DFT results

DFT-r2SCAN predicts that monoclinic Ti8CN2 (C2/m) has a plasma frequency of 1.76 eV, a rms Fermi velocity of 2.02 ×10⁵ m/s, a resistivity times mean free path of 36.1 ×10⁻¹⁶ Ω m², a lowest plasma frequency of 1.63 eV, a highest plasma frequency of 1.95 eV and a resistivity times mean free path along best axis of 29.3 ×10⁻¹⁶ Ω m².

DFT-r2SCAN gives tetragonal Ni2VAl (P4/mmm) a log moment slope with log volume of 0.97 and a hydrostatic bulk modulus of 185 GPa.

DFT-r2SCAN predicts that tetragonal LaMgAg2Al (I-4m2) has a field gradient Vzz (La) of 5.76 ×10²¹ V/m², a field gradient's asymmetry (La) of 0.00, a quadrupole coupling size (La) of 28.7 MHz, a highest NQR line (La) of 6.15 MHz, a field gradient Vzz (Mg) of -0.43 ×10²¹ V/m² and a field gradient's asymmetry (Mg) of 0.00.

DFT-r2SCAN gives cubic Y4GeP3 (Pm-3m) an interband ε2 (3 eV) of 7.1 and an interband ε2 (5 eV) of 8.5.

DFT-r2SCAN gives LaAs2P (Pm) a formation energy of -0.91 eV/atom.

DFT-HSE06 predicts that triclinic Li2MnO2F (P-1) has a sizes of the largest moments within atomic spheres (Mn) of 3.29 μB.

r²SCAN+rVV10 gives triclinic C30H8F10N4 (P-1) a formation energy of -0.27 eV/atom.

DFT-r2SCAN gives orthorhombic SrZnOTe (Cmc2_1) a field gradient Vzz (Sr) of -8.43 ×10²¹ V/m², a field gradient's asymmetry (Sr) of 0.79, a quadrupole coupling size (Sr) of 62.2 MHz, a highest NQR line (Sr) of 9.81 MHz, a field gradient Vzz (Zn) of -8.03 ×10²¹ V/m² and a field gradient's asymmetry (Zn) of 0.14.

r²SCAN+U shifted to the HSE06 gap gives monoclinic Li4FeCr3O8 (C2/m) a refractive index at long wavelengths of 2.05, an electronic permittivity of 4.22, a refractive index at 589 nm of 2.11, a birefringence at long wavelengths of 0.172, a birefringence at 589 nm of 0.202 and a Abbe number of 23.

DFT-r2SCAN predicts that Ti2Mo2C3 (C2/m) has a colour CIELAB (L*) of 77, a colour CIELAB (a*) of 0.00, a colour CIELAB (b*) of 4 and a colour CIELAB (C*) of 4.

DFT-HSE06 gives monoclinic CaPtF5 (C2/c) a sizes of the largest moments within atomic spheres (Pt) of 0.52 μB.

DFT-r2SCAN predicts that hexagonal LaMn3Ge2 (P6_3/mmc) has a permittivity at 633 nm (ε1) of 4.1 and a permittivity at 633 nm (ε2) of 14.

r²SCAN+U predicts that rhombohedral HgMo(SO4)2 (R-3) has a computed least direct gap of 0.83 eV and a computed band gap with spin-orbit coupling of 0.53 eV.

r²SCAN+rVV10 predicts that monoclinic Ca2Ag3Cl8 (C2/m) has a mean Bader charge (Ag) of 0.72 e, a mean Bader charge (Ca) of 1.59 e and a mean Bader charge (Cl) of -0.67 e.

r²SCAN+rVV10 shifted to the HSE06 gap predicts that monoclinic C13H16S5 (P2_1) has a refractive index at long wavelengths of 1.92, an electronic permittivity of 3.68, a refractive index at 589 nm of 2.02, a birefringence at long wavelengths of 0.354, a birefringence at 589 nm of 0.497 and a Abbe number of 7.1.

DFT-r2SCAN gives tetragonal Pd4B (I4_1/amd) a computed band gap of 0.00 eV.

DFT-r2SCAN predicts that rhombohedral SrRhZn2 (R-3m) has a wavelength (dip in reflectance) of 440 nm and a reflectance (dip in reflectance) of 55 %.

DFT-r2SCAN gives tetragonal Mn3Ge a colour CIELAB (L*) of 77, a colour CIELAB (a*) of 0.00, a colour CIELAB (b*) of 4 and a colour CIELAB (C*) of 4.

DFT-r2SCAN gives tetragonal YFePd6 (P4/mmm) a field gradient Vzz (Y) of -0.07 ×10²¹ V/m², a field gradient's asymmetry (Y) of 0.00, a field gradient Vzz (Fe) of -1.13 ×10²¹ V/m² and a field gradient's asymmetry (Fe) of 0.00.

DFT-r2SCAN predicts that orthorhombic ZrTa2B4 (Immm) has a field gradient Vzz (Zr) of 2.90 ×10²¹ V/m², a field gradient's asymmetry (Zr) of 0.28, a quadrupole coupling size (Zr) of 12.4 MHz, a highest NQR line (Zr) of 3.65 MHz, a field gradient Vzz (Ta) of 10.3 ×10²¹ V/m² and a field gradient's asymmetry (Ta) of 0.31.

DFT-r2SCAN gives monoclinic CaZn2Ga4 (C2/m) a resistivity times mean free path along worst axis of 40.4 ×10⁻¹⁶ Ω m².

Measurements on TiO2 (P42/mnm) find a volume of 10.39 Å³/atom (diffraction). DFT-r2SCAN predicts that orthorhombic TiO2 (Pnma) has a volume of 16.4 Å³/atom.

DFT-r2SCAN gives tetragonal Sr2Pd3AgGa4 (P-4m2) a width of hyperbolic range of 0.00 eV and a mean interband ε2 from 800 to 2500 nm of 43.

DFT-r2SCAN predicts that orthorhombic LaAuZn2 (Cmcm) has a states at the Fermi level of 0.56 per eV per atom.